| crystal | space group | case | theory | remark | result | experimental value |
|---|---|---|---|---|---|---|
| hexagonal niobium disilicide | - | substitutional Ta impurity at the Nb site, with 16.7% tantalum | SCAN | - | density of states within about 0.4 eV of the Fermi level 0.302 states/eV per atom | - |
| ordered InAs₀.₂₅Sb₀.₇₅ | Amm2, orthorhombic | - | PET-OMAD-S (machine-learned potential) | - | highest zone-centre vibration of the computed cell 194.7 cm⁻¹ | - |
| AlAg | R3̄m, rhombohedral | (112̄0) slab, 8.9-Å-thick slab | DFT (PBEsol) | doubtful | density of states within about 0.2 eV of the Fermi level 0.402 states/eV per atom | - |
| BiSbTe₃ | R3m, rhombohedral | substitutional Ge impurity at the Sb site, sublattice concentration 1/7 | DFT-LDA | - | theoretical gap between filled and empty levels 0.000 eV | - |
| ordered Cd₀.₅Zn₀.₅Se | Cm, monoclinic | (010) slab, 10.3-Å-thick slab | DFT-LDA | doubtful: it includes the strain energy of another functional's geometry | surface energy 0.47 J/m² | - |
| HfMoSi2C4 | P3m1 | W substituting for Mo, 1 in 4 | r2SCAN meta-GGA | - | density of states within about 0.4 eV of the Fermi level 0.230 states/eV per atom | - |
| YSi₂TaO₈ | I4̄m2, tetragonal | neutral H in an interstitial position, 36 atoms per supercell, pure elements as reference | DFT (PBE) | - | formation energy 1.66 eV | - |
| TaNbC | - | (11-20) film, about 9 Å thick, with V for the outermost Ta | r2SCAN meta-GGA | doubtful | work function 3.47 eV | - |
| GeSe₂ (germanium diselenide) | P3̄m1, trigonal | - | r2SCAN+D3(BJ) | - | volume 22.8 Å³ per atom | - |
| MoNbSe₃Te | P3m1, trigonal | substitutional Fe impurity at the Nb site, sublattice concentration 1/4 | rev-vdW-DF2 | - | substitution energy 1.01 eV | - |
| ordered In₀.₇₅Ga₀.₂₅Se | P3m1, trigonal | substitutional Bi impurity at the Se site (site 3 of 4), sublattice concentration 1/16 | PBE+D3 | doubtful: the moment doesn't fit the electron count, so bands are partly filled on this k-mesh | net spin moment of the cell 0.555 μB; largest spin moment on one atom 0.280 μB | - |
| Ac2O2BrCl | P4mm | Se substituting for Cl, 1 in 4 | r2SCAN+D3(BJ)-ATM | - | theoretical widest gap near the Fermi level 3.477 eV; theoretical gap between filled and empty levels 0.576 eV | - |
| ordered In₀.₅Al₀.₅As | R3m, rhombohedral | substitutional Pb impurity at the In site, in-plane biaxial strain of -1.2%, (0001) orientation (pseudocubic {111}), 1-in-7 substitution | r2SCAN meta-GGA | doubtful: it includes the strain energy of another functional's geometry | substitution energy 1.65 eV | - |
| Si₃N₄ (silicon nitride) | - | (0001) surface slab, ca. 7 Å thick | r2SCAN meta-GGA | - | ionization energy 6.01 eV | - |
| AlGaIn₂O₆ | P6̄m2, hexagonal | - | DFT (PBEsol) | - | theoretical widest gap near the Fermi level 1.805 eV; theoretical gap between filled and empty levels 1.805 eV | - |
| CrTiN₂ | P4/mmm, tetragonal | (110) slab, 4.2-Å-thick slab | DFT (PBEsol) | - | work function 3.36 eV | - |
| ordered InP₀.₇₅As₀.₂₅ | Cm, monoclinic | - | PET-MAD-S 1.6 (machine-learned potential) | without LO-TO splitting | highest zone-center phonon 314 cm⁻¹ | - |
| Zn₂NaKF₆ | Fm3̄m, cubic | - | SevenNet-l3i5 (machine-learned potential) | - | shear modulus (Hill average) 32.62 GPa; Young's modulus (Hill average) 85.12 GPa; highest zone-centre vibration of the computed cell 511.8 cm⁻¹; Poisson's ratio (Hill average) 0.305; longitudinal speed of sound in a polycrystal 5.592 km/s; transverse speed of sound in a polycrystal 2.963 km/s | - |
| InTe | P63/mmc | - | r2SCAN+D3(BJ) | - | formation energy -0.45 eV per atom | InTe (I4/mcm): formation enthalpy = -71.2 kJ/mol (298.15 K, direct synthesis in a calorimetric bomb) |
| ordered CdS₀.₅Se₀.₅ | P3m1, trigonal | substitutional Sb impurity at the S site, sublattice concentration 1/9 | HSE06@PBE | - | theoretical gap between filled and empty levels 0.599 eV; net spin moment of the cell 1 μB; largest spin moment on one atom 0.188 μB | - |
| beta-antimony tetroxide | - | (110) slab, 10.1-Å-thick slab | rSCAN | - | work function 5.85 eV | - |
| ordered Sn₀.₂₅Si₀.₇₅ | R3m, rhombohedral | substitutional P impurity at the Si site (next to 4 Si), sublattice concentration 1/21 | SCAN | doubtful: it includes the strain energy of another functional's geometry | substitution energy 0.66 eV | - |
| ordered Sn₀.₅Ge₀.₅O₂ | P2₁/c, monoclinic | (010) slab, 7.0-Å-thick slab | rigid-ion Morse (force field) | - | surface energy 2.08 J/m² | - |
| NiCoSi₄ | Pmmn, orthorhombic | (100) slab, 7.5-Å-thick slab | DFT-LDA | - | surface energy 1.90 J/m² | - |
| ordered Cs₀.₅Na₀.₅Au | P4/mmm, tetragonal | - | revPBE | - | density of states within about 0.2 eV of the Fermi level 0.074 states/eV per atom | - |
| CdTe (cadmium telluride) | I4̄m2, tetragonal | biaxially strained by +0.75% in the (001) plane | DFT (PBEsol) | - | lattice constant a 4.628 Å; lattice constant c 6.423 Å | - |
| Al | - | (110) film, about 10 Å thick, with Co for the outermost Al | DFT-LDA | - | density of states within about 0.2 eV of the Fermi level 0.642 states/eV per atom | - |
| Ga₂InScSe₆ | P3̄m1, trigonal | neutral vacancy on the Se sublattice (next to 1 Ga and 3 In), 40 atoms per supercell, pure elements as reference | DFT-LDA | doubtful: it includes the strain energy of another functional's geometry | formation energy 1.39 eV | - |
| Rb4PbCl6 | R-3c | - | DFT (PBE) | - | hole mass (harmonic mean over directions) 3.342 m_e | - |
| Pr (praseodymium) | P6₃/mmc, hexagonal | (0001) slab, 8.3-Å-thick slab | r2SCAN+rVV10 | - | magnetic moment 3.45 μB per atom | - |
| InAl₃AsBi₃ | Cm, monoclinic | (010) slab, 8.9-Å-thick slab | HSE06 hybrid DFT | - | theoretical smallest direct gap 1.410 eV | - |
| TaWMo5P7 | P3m1 | - | r2SCAN meta-GGA | - | density of states within about 0.4 eV of the Fermi level 0.365 states/eV per atom | - |